Calculated properties

- La3MoO7 (Pmn21): r²SCAN+U (remark: has imaginary modes; without LO-TO splitting) highest Γ-point phonon frequency 732 cm⁻¹
- CaAu2(SO4)4 (C2/m): DFT (r2SCAN) (remark: without LO-TO splitting) highest Γ-point phonon frequency 1316 cm⁻¹
- Y3Ag4MnS8 (C2/m): DFT (r2SCAN) (remark: has imaginary modes; without LO-TO splitting) highest Γ-point phonon frequency 298 cm⁻¹
- Rb5(HF2)F4·2H2O (Pccn): DFT (r2SCAN) (remark: without LO-TO splitting) highest Γ-point phonon frequency 3158 cm⁻¹
- Sr2TcO4 (I4/mmm): DFT (r2SCAN) (remark: without LO-TO splitting) highest Γ-point phonon frequency 633 cm⁻¹
- Mn3Si2Te6 (P-31c): r²SCAN+rVV10 (remark: without LO-TO splitting) highest Γ-point phonon frequency 481 cm⁻¹; vs measured: highest zone-centre phonon 486.7 cm⁻¹ (trigonal P-31c, single crystal, 100 K, polarised Raman)
- Bi2AuF12 (P-1): r²SCAN+rVV10 (remark: without LO-TO splitting) highest Γ-point phonon frequency 594 cm⁻¹
- MgBeSn2P4 (I-4): DFT (r2SCAN) (remark: without LO-TO splitting) highest Γ-point phonon frequency 520 cm⁻¹
- Pd2F5 (C2/c): DFT (r2SCAN) (remark: has imaginary modes; without LO-TO splitting) highest Γ-point phonon frequency 473 cm⁻¹
- FeInTeO6 (P42nm): r²SCAN+U (remark: without LO-TO splitting) highest Γ-point phonon frequency 772 cm⁻¹
- BaYZn3CoO7 (Cmc21): r²SCAN+U (remark: has imaginary modes; without LO-TO splitting) highest Γ-point phonon frequency 668 cm⁻¹
- Pd3V2S8 (P-3m1): r²SCAN+rVV10 (remark: without LO-TO splitting) highest Γ-point phonon frequency 575 cm⁻¹
- HfTi2O6 (C2/m): DFT (r2SCAN) (remark: has imaginary modes; without LO-TO splitting) highest Γ-point phonon frequency 810 cm⁻¹
- ScNbIr2Bi2 (Pmn21): DFT (r2SCAN) (remark: without LO-TO splitting) highest Γ-point phonon frequency 244 cm⁻¹
- BaFeTeO6 (P312): r²SCAN+U (remark: Force constants that were fitted to randomly displaced supercells do give a clearly imaginary mode, which these waves may have missed; without LO-TO splitting) highest Γ-point phonon frequency 707 cm⁻¹
- potassium acid oxalate (P21/c): r²SCAN+rVV10 (remark: without LO-TO splitting) highest Γ-point phonon frequency 2308 cm⁻¹
- alpha-manganese(II) selenide (Fm-3m): DFT (r2SCAN) (remark: without LO-TO splitting) highest Γ-point phonon frequency 134 cm⁻¹
- Ca2NbN3 (C2/c): DFT (r2SCAN) (remark: has imaginary modes; without LO-TO splitting) highest Γ-point phonon frequency 759 cm⁻¹
- CsVBr3 (P63/mmc): r²SCAN+U+rVV10 (remark: without LO-TO splitting) highest Γ-point phonon frequency 252 cm⁻¹
- Na4SnSe4 (P-421c): r²SCAN+rVV10 (remark: without LO-TO splitting) highest Γ-point phonon frequency 245 cm⁻¹
- Ba2SrFe2O6 (I4/mmm): r²SCAN+U (remark: without LO-TO splitting) highest Γ-point phonon frequency 583 cm⁻¹
- Rb2PbTh2Te6 (C2/m): r²SCAN+rVV10 (remark: without LO-TO splitting) highest Γ-point phonon frequency 145 cm⁻¹
- CoAuF6 (P-1): r²SCAN+U+rVV10 (remark: without LO-TO splitting) highest Γ-point phonon frequency 680 cm⁻¹
- Ba2V2O5 (P4/mmm): r²SCAN+U (remark: has imaginary modes; without LO-TO splitting) highest Γ-point phonon frequency 613 cm⁻¹
- VSb(PO4)2 (P21/m): r²SCAN+U (remark: without LO-TO splitting) highest Γ-point phonon frequency 1274 cm⁻¹
- SrZr4(PO4)6 (R-3): DFT (r2SCAN) (remark: without LO-TO splitting) highest Γ-point phonon frequency 1214 cm⁻¹
- GaAlS3 (Cc): DFT (r2SCAN) (remark: without LO-TO splitting) highest Γ-point phonon frequency 502 cm⁻¹
- GaCr5Se8 (F-43m): DFT (r2SCAN) (remark: without LO-TO splitting) highest Γ-point phonon frequency 277 cm⁻¹
- Mg2ZnSb2 (Ibam): DFT (r2SCAN) (remark: without LO-TO splitting) highest Γ-point phonon frequency 205 cm⁻¹
- La3YTi4O14 (R-3m): DFT (r2SCAN) (remark: has imaginary modes; without LO-TO splitting) highest Γ-point phonon frequency 735 cm⁻¹
- BaAg2TiO4 (I222): DFT (r2SCAN) (remark: without LO-TO splitting) highest Γ-point phonon frequency 698 cm⁻¹
- CaMn2SnO6 (R3): r²SCAN+U (remark: without LO-TO splitting) highest Γ-point phonon frequency 607 cm⁻¹